## B2 PdCu
SCAN+rVV10 results
volume: 13.0 Å³ per atom
expt.: volume = 13.34 Å³/atom (diffraction)